1. K4CdP2 [R-3m], +1.6% uniaxial strain along [11-20], other dimensions held: MS2 theoretical smallest direct gap 1.206 eV
2. Mn$_{3}$LiKO$_{6}$ [#5]: PBEsol lattice constant a 5.370 Å, lattice constant b 8.466 Å, lattice constant c 5.886 Å, density 3.984 g/cm³, mean distance to the nearest neighbour 1.977 Å, β of the conventional cell 107.0 °
3. In4TeSeS2, two-dimensional crystal, in-plane uniaxial ε = -2%, ⊥ shortest lattice translation: r2SCAN hole mass (harmonic mean over directions) 0.293 m_e, energy relative to the unstrained cell 2.307 meV/atom, uniaxial stress, positive in tension -1.036 N/m
4. WMoSe4, sheet: PBE electron affinity 3.74 eV
5. TiZr$_{2}$SiO$_{8}$ [#65], ε_[100] = -3%, uniaxial: PBE volume 11.0 Å³/atom
6. titanium dioxide [#227], external pressure of 4.5 GPa: PBE (remark: doubtful) lowest optical phonon at the zone centre (negative if imaginary) -121.3 cm⁻¹
7. AuLiSb [#129]: rev-vdW-DF2 volume 23.0 Å³/atom
8. double perovskite strontium nickel tungstate [#87]: PBE largest spin moment on one atom 1.591 μB [measured: ordered moment 1.9 μB (for Ni, give or take 0.2, at 1.5 K, by neutron diffraction, on a powder)]